Compound, Space group, Case, Theory, Remark, Average volume per atom [Å³/atom], experimental value
AgSO₃ (silver dithionate), #12, -, r²SCAN+D3(BJ), -, 15.4, -
HfW2, P63/mmc, -, BEEF-vdW, -, 18.5, HfW2 (Fd-3m): volume = 18.08 Å³/atom (diffraction)
Ba₂RuFeO₆, #123, P4/mmm order with 67% unlike pairs, GGA-PBEsol, doubtful, 12.3, -
Ga3AlPAs3, Pmm2, -3% uniaxial strain along [100], GGA-PBEsol, -, 21.7, -
SnWO5, C2, +2% uniaxial strain along [010], MACE-MPA-0 (machine-learned potential), -, 12.5, -
RbLi₃Al₄H₄, #6, -, GGA-PBEsol, -, 19.7, -
YPdAl₅, #123, +1% uniaxial strain along [100], HSE06, -, 18.3, -
SrCdF₄, #88, -, SevenNet-l3i5 (machine-learned potential), -, 15.7, -
Sc₂PdAg, #225, -, HSE06, -, 19.1, -
W₄Cr₉, #166, -2.4% biaxial strain in the (0001) plane, r²SCAN+rVV10, -, 12.4, -
1T-silicon ditelluride, -, -1.2% uniaxial strain along [1-100], LDA, -, 26.0, -
Ti₂Co₅NiAl₄, #139, +0.5% uniaxial strain along [001], SevenNet-0 (machine-learned potential), -, 12.3, -
FeCo₂Ni₉, #123, at 4 GPa, LDA, -, 10.0, -
In₃NP₂, #156, -0.8% biaxial strain in the (0001) plane, GGA-PBEsol, -, 21.7, -
HfFePtSi₂, #119, -, HSE06, -, 14.4, -
MoTa₂Nb₄, #12, at 9 GPa, PET-MAD-S 1.6 (machine-learned potential), -, 16.7, -
WCoRu3, Cm, +0.5% uniaxial strain along [001], r²SCAN, -, 13.4, -
Ni₆ZnIn, #187, -, PET-OMat-S (machine-learned potential), -, 12.2, -
Ba₂PbTe₃, #164, -, r²SCAN, -, 40.9, -
Cu₃In, #225, -, PBEsol+SOC, -, 13.6, -
Y₆IrTeSe, #190, -, r²SCAN, -, 26.0, -
purple plague (AuAl2), Fm-3m, -, EAM (force field), -, 19.9, volume = 18.00 Å³/atom (diffraction)
SnZnSSe, P63mc, -, MACE-MPA-0 (machine-learned potential), -, 28.7, -
Ga₂GeO₅, #15, -, SevenNet-0 (machine-learned potential), -, 11.6, -